We ran r²SCAN on the Au<sub>Cu</sub> defect in Sc<sub>5</sub>Fe<sub>2</sub>Cu [Fmmm] (1 in 4) and found that its a is 9.513 angstrom, its lattice constant b is 9.520 angstrom, its lattice constant c is 13.29 angstrom, its average bond length at the dopant site (8 nearest neighbors) is 2.909 angstrom and its relative change in volume per atom is 0.773 %. When TiIr<sub>3</sub>O<sub>8</sub> [R-3] is calculated with r²SCAN, the a is 6.925 angstrom and the lattice constant c is 8.465 angstrom. We ran r²SCAN on Al<sub>3</sub>NP<sub>2</sub> [P-4m2] and found that its a is 3.630 angstrom and its lattice constant c is 15.05 angstrom. We ran r²SCAN on the Bi<sub>Se</sub> defect (site 2 of 2) in ordered CuAlSe<sub>1.5</sub>Te<sub>0.5</sub> [C2] (1 in 12) and found that its a is 12.72 angstrom, its lattice constant b is 5.725 angstrom, its lattice constant c is 5.743 angstrom, its average bond length at the dopant site (4 nearest neighbors) is 2.644 angstrom and its relative change in volume per atom is 2.087 %. Experimentally, MnPt5P (P4/mmm) has a = 3.897, c = 6.932 Å (single crystal, 300 K, single-crystal XRD). We ran r²SCAN on MnPt<sub>5</sub>P [P4/mmm] and found that its a is 3.909 angstrom and its lattice constant c is 6.935 angstrom. We ran r²SCAN on TiW<sub>8</sub> [I4/mmm] and found that its a is 9.514 angstrom, its lattice constant c is 3.165 angstrom, its ρ<sub>calc</sub> is 17.60 g/cm3, its average nearest-neighbor distance is 2.730 angstrom and its smallest interatomic separation is 2.712 angstrom. We ran r²SCAN on the Pb<sub>Ga</sub> defect (site 4 of 7) in Ga<sub>7</sub>N<sub>3</sub>P<sub>4</sub> [Cm] (1 in 21) and found that its a is 6.250 angstrom, its lattice constant b is 3.608 angstrom, its lattice constant c is 20.83 angstrom, its mean distance between the dopant and the closest atom is 2.193 angstrom and its relative change in volume per atom is 2.571 %. We ran r²SCAN on the F<sub>C</sub> defect in Sc<sub>4</sub>C<sub>3</sub> [I-43d] (1 in 12) and found that its a is 7.209 angstrom, its average bond length at the dopant site (4 nearest neighbors) is 2.340 angstrom and its relative change in volume per atom is 0.176 %. We ran r²SCAN on Hf3CuC [Cmcm] and found that its a is 3.317 angstrom, its lattice constant b is 11.21 angstrom, its lattice constant c is 8.816 angstrom, its ρ<sub>calc</sub> is 12.38 g/cm3, its average nearest-neighbor distance is 2.360 angstrom and its smallest interatomic separation is 2.265 angstrom. When the P<sub>Te</sub> defect in CuSbTe [P2<sub>1</sub>3] (1 in 8) is calculated with r²SCAN, the a is 6.493 angstrom, the average bond length at the dopant site (4 nearest neighbors) is 2.479 angstrom and the relative change in volume per atom is -2.538 %. We ran r²SCAN on a sheet of In2Al2S3Se and found that its a is 3.754 angstrom, its lattice constant b is 6.524 angstrom, its average nearest-neighbor distance is 2.357 angstrom, its geometric thickness (center to center of the outermost atoms) is 5.058 angstrom and its average distance from Al to its 4 nearest neighbors is 2.419 angstrom. When ordered PbS<sub>0.5</sub>Se<sub>0.25</sub>Te<sub>0.25</sub> [Pm] is calculated with r2SCAN+rVV10, the a is 4.402 angstrom, the lattice constant b is 4.340 angstrom and the lattice constant c is 12.32 angstrom. When the W<sub>Mo</sub> defect in iron(II) molybdate [F-43m] (1 in 4) is calculated with r²SCAN, the a is 8.492 angstrom, the average bond length at the dopant site (4 nearest neighbors) is 1.777 angstrom and the relative change in volume per atom is 0.469 %. We ran PBEsol on a film, in (001) orientation, of Y<sub>5</sub>Ir<sub>2</sub> (about 7 Å thick) and found that its a is 6.437 angstrom, its lattice constant b is 8.446 angstrom, its average nearest-neighbor distance is 2.701 angstrom and its geometric thickness (center to center of the outermost atoms) is 5.705 angstrom. We ran r²SCAN on the Zn<sub>Ga</sub> defect (next to 6 Ga, 1 Ni and 6 Pd) in Pd<sub>3</sub>NiGa<sub>4</sub> [R3] (6.25% Zn) and found that its a is 6.884 angstrom, its lattice constant c is 8.272 angstrom, its average bond length at the dopant site (13 nearest neighbors) is 2.766 angstrom and its relative change in volume per atom is -0.155 %. When the N<sub>O</sub> defect (site 2 of 5) in ordered Mg<sub>0.2</sub>Zn<sub>0.8</sub>O [R3m] (1 in 20) is calculated with r²SCAN, the a is 3.221 angstrom, the lattice constant c is 39.55 angstrom, the average bond length at the dopant site (4 nearest neighbors) is 1.941 angstrom and the relative change in volume per atom is -0.146 %. When MnNi<sub>5</sub> [Cmmm] is calculated with r²SCAN, the a is 3.527 angstrom, the lattice constant b is 10.56 angstrom, the lattice constant c is 3.530 angstrom, the ρ<sub>calc</sub> is 8.799 g/cm3, the average nearest-neighbor distance is 2.464 angstrom and the smallest interatomic separation is 2.441 angstrom. When the Ni<sub>Co</sub> defect in CaRuCoSi<sub>2</sub> [I-4m2] (1 in 5) is calculated with r²SCAN, the a is 4.017 angstrom, the lattice constant c is 9.860 angstrom, the average bond length at the dopant site (4 nearest neighbors) is 2.362 angstrom and the relative change in volume per atom is 0.031 %. We ran r2SCAN+D3(BJ) on the Cl<sub>S</sub> defect (next to 1 Hf and 2 Ta) in HfTa<sub>2</sub>Pt<sub>2</sub>S<sub>10</sub> [P-1] (1 in 20) and found that its a is 3.500 angstrom, its lattice constant b is 6.747 angstrom, its lattice constant c is 13.23 angstrom, its average bond length at the dopant site (3 nearest neighbors) is 2.676 angstrom and its relative change in volume per atom is 0.084 %. When Al substituting for In in wurtzite InP [P63mc] (1 in 24) is calculated with r²SCAN, the a is 4.155 angstrom, the lattice constant c is 6.824 angstrom, the average bond length at the dopant site (4 nearest neighbors) is 2.401 angstrom and the relative change in volume per atom is -0.961 %. When the Ga<sub>Zn</sub> defect in Nb<sub>4</sub>ZnC<sub>2</sub>P [P-6m2] (1 in 4) is calculated with r²SCAN, the a is 3.236 angstrom, the lattice constant c is 12.45 angstrom, the average bond length at the dopant site (6 nearest neighbors) is 2.838 angstrom and the relative change in volume per atom is -0.099 %. Measurements on YbBr2 (Pnnm) find a = 6.63, b = 6.93, c = 4.37 Å (diffraction, on the paper's own axes). When YbBr2 [Pnnm] is calculated with HSE06, the a is 6.605 angstrom, the lattice constant b is 6.863 angstrom, the lattice constant c is 4.318 angstrom, the ρ<sub>calc</sub> is 5.648 g/cm3, the average nearest-neighbor distance is 2.875 angstrom and the smallest interatomic separation is 2.875 angstrom. We ran r²SCAN on the Au<sub>Ag</sub> defect (8-fold site) in Ag<sub>2</sub>CuAsO<sub>4</sub> [P1] (1 in 10) and found that its a is 5.085 angstrom, its lattice constant b is 5.045 angstrom, its lattice constant c is 5.270 angstrom and its relative change in volume per atom is 0.585 %. When TaW<sub>5</sub>Mo<sub>2</sub> [Pbam] is calculated with r²SCAN, the a is 6.355 angstrom, the lattice constant b is 12.74 angstrom and the lattice constant c is 3.172 angstrom. We ran r²SCAN on the Cr<sub>Ir</sub> defect in L10 VIr (1 in 16) and found that its a is 2.745 angstrom, its lattice constant c is 3.638 angstrom, its average bond length at the dopant site (12 nearest neighbors) is 2.724 angstrom and its relative change in volume per atom is 0.440 %. We ran r²SCAN on the B<sub>Al</sub> defect in ordered In<sub>0.875</sub>Al<sub>0.125</sub>As<sub>0.375</sub>Sb<sub>0.625</sub> [P3m1] (1 in 4) and found that its a is 4.460 angstrom, its lattice constant c is 29.39 angstrom, its average bond length at the dopant site (4 nearest neighbors) is 2.326 angstrom and its relative change in volume per atom is -0.888 %. We ran PBEsol on the Se<sub>P</sub> defect in Cs<sub>2</sub>PtP<sub>2</sub> [C2/c] (1 in 12) and found that its a is 6.825 angstrom, its lattice constant b is 14.76 angstrom, its lattice constant c is 6.151 angstrom, its average bond length at the dopant site (3 nearest neighbors) is 2.736 angstrom and its relative change in volume per atom is 0.588 %. We ran r²SCAN on La<sub>4</sub>RuIr [Cmmm] and found that its a is 9.546 angstrom, its lattice constant b is 9.592 angstrom, its lattice constant c is 4.312 angstrom, its ρ<sub>calc</sub> is 7.140 g/cm3, its average nearest-neighbor distance is 2.862 angstrom and its smallest interatomic separation is 2.852 angstrom. We ran PBEsol on Fe substituting for In in CaLa2InO [P2/m] (1 in 6) and found that its a is 4.769 angstrom, its lattice constant b is 5.015 angstrom, its lattice constant c is 5.032 angstrom, its average bond length at the dopant site (12 nearest neighbors) is 3.437 angstrom and its relative change in volume per atom is -1.194 %. When Ti<sub>4</sub>AlC<sub>2</sub>O [Amm2] is calculated with r²SCAN, the a is 12.02 angstrom, the lattice constant b is 3.018 angstrom, the lattice constant c is 5.229 angstrom, the ρ<sub>calc</sub> is 4.527 g/cm3, the average nearest-neighbor distance is 2.208 angstrom and the average distance from C to its 6 nearest neighbors is 2.094 angstrom. When the Ag<sub>Cd</sub> defect in ordered Mg<sub>0.5</sub>Cd<sub>0.25</sub>Zn<sub>0.25</sub>O [I-42m] (1 in 8) is calculated with r²SCAN, the a is 4.699 angstrom, the lattice constant c is 9.271 angstrom, the average bond length at the dopant site (4 nearest neighbors) is 2.229 angstrom and the relative change in volume per atom is -0.049 %. We ran r²SCAN on ordered Mg<sub>0.4</sub>Cd<sub>0.6</sub>S [R-3m] and found that its a is 3.790 angstrom, its lattice constant c is 46.48 angstrom, its ρ<sub>calc</sub> is 4.707 g/cm3, its average nearest-neighbor distance is 2.663 angstrom and its smallest interatomic separation is 2.631 angstrom.